Simulation summary

With DFT (PBEsol), we obtain for hexagonal Cu<sub>3</sub>N (tricopper nitride) (space group P6<sub>3</sub>22, #182) a volume of 10.8 Å³/atom. In the lab, Cu3N (Pm-3m) shows a volume of 13.87 Å³/atom (diffraction).